First-principles data

[LDA+U] CoNiTe2O2 (P4mm), +2.4% biaxial strain in the (001) plane: density of states N(E) averaged over approximately EF ± 0.2 eV = 0.631 states/eV per atom, spin polarization near the Fermi level = -26.86 %, largest on-site spin moment = 2.336 μB
[r2SCAN meta-GGA] HgLi2GeS2Te2 (C2, #5): me* = 0.18 m_e
[r2SCAN meta-GGA] Nb2HfO4 (I41/amd, #141), lattice parameters set to HfV2O4 values: density of states N(E) averaged over approximately EF ± 0.4 eV = 0.264 states/eV per atom
[r2SCAN meta-GGA] barium carbodiimide (R-3m, #166): cell volume per atom = 20.4 Å3/atom
[DFT (PBEsol)] AlScBi2O6 (R3, #146), +1.5% equibiaxial strain in (0001), other strain components zero: total energy per atom referenced to zero strain = 6.079 meV per atom, average in-plane stress (tensile positive) = 5.086 GPa
[HISS] Cu3N (Pm-3m), +2.25% biaxial strain in the (001) plane: computed Eg (direct) = 2.098 eV, total energy per atom referenced to zero strain = 11.46 meV per atom, average in-plane stress (tensile positive) = 5.591 GPa; vs experimental value: Cu3N (cubic anti-ReO3, Pm-3m): smallest direct gap 1.68 eV (film, 300 K, FTIR transmission and reflection)
[r2SCAN meta-GGA] Fe2Sr3O5 (Immm, #71), under 4 GPa pressure: lowest Γ-point phonon frequency excluding acoustic modes (imaginary reported as negative) = 89.47 cm⁻¹
[rev-vdW-DF2] Zn3Au2Rh (P4/mmm, #123): density of states N(E) averaged over approximately EF ± 0.4 eV = 0.275 states/eV per atom
[DFT (PBEsol)] GeSiCSn (Cc, #9): cell volume per atom = 17.7 Å3/atom
[HSE06+D3] 1T-stannic selenide (P-3m1, #164), shear strain of +3.38% between the [11-20] and [0001] directions: mean nearest-neighbor separation = 2.693 Å, shortest Se nearest-neighbour distance = 2.693 Å, maximum first-shell bond length around selenium = 2.704 Å
[DD-RSH-CAM] Cd3AsBr3 (Pm, #6): computed energy band gap = 2.32 eV
[r2SCAN meta-GGA] Al2TiSi (I4/mmm, #139) (remark: without LO-TO splitting): top zone-centre optical mode = 396 cm⁻¹
[mBEEF] Ti4N2AsSb (P-6m2, #187): computed energy band gap = 0.00 eV
[DFT-LDA] Co2CaO6 (P-31m, #162), lattice parameters set to CaIr2O6 values: density of states N(E) averaged over approximately EF ± 0.2 eV = 0.583 states/eV per atom, spin polarization near the Fermi level = -90.88 %, largest on-site spin moment = 1.146 μB
[PET-OMat-S (machine-learned potential)] Al9CuAg2 (P-3m1, #164) (remark: without LO-TO splitting): top zone-centre optical mode = 306 cm⁻¹
[HSE06 hybrid DFT] BeMgCsBr5 (P1, #1): lowest Γ-point phonon frequency excluding acoustic modes (imaginary reported as negative) = 24.79 cm⁻¹
[PET-OMAD-S (machine-learned potential)] GeN2 (Pa-3), on the lattice of SiN2 (remark: without LO-TO splitting): top zone-centre optical mode = 1170 cm⁻¹
[r2SCAN meta-GGA] BaSrPd2As2 (P-3m1): cell volume per atom = 25.0 Å3/atom
[rSCAN] aluminium thiophosphate (I-4, #82), (001) in-plane biaxial strain of +0.5%: cell volume per atom = 22.7 Å3/atom; vs experimental value: unstrained AlPS4 (P222): volume 23.99 Å³/atom (diffraction)
[optB88-vdW] Cd3Mg2Se5 (R-3m, #166) (remark: doubtful: the gap is so narrow that the bands may be crossed or inverted): computed energy band gap = 0.02 eV
[HSE06 hybrid DFT] Bi4Zr4ZnMg3 (I4mm, #107): computed energy band gap = 0.00 eV
[PET-OMAD-S (machine-learned potential)] WV2Ru5 (Fmm2): lowest Γ-point phonon frequency excluding acoustic modes (imaginary reported as negative) = 96.77 cm⁻¹
[r2SCAN meta-GGA] TaNb2Sb3 (Imm2), at 1.5 GPa: lowest Γ-point phonon frequency excluding acoustic modes (imaginary reported as negative) = 42.78 cm⁻¹
[rVV10] h-BN (P63/mmc), +3% shear strain between [1-100] and [0001] (remark: doubtful: the differences between the cells may be largely numerical noise or rounding; without LO-TO splitting): top zone-centre optical mode = 1325 cm⁻¹; vs experimental value: unstrained BN (hexagonal, P63/mmc): highest zone-centre phonon 1370 cm⁻¹ (Lorentz oscillator parameters from literature infrared data)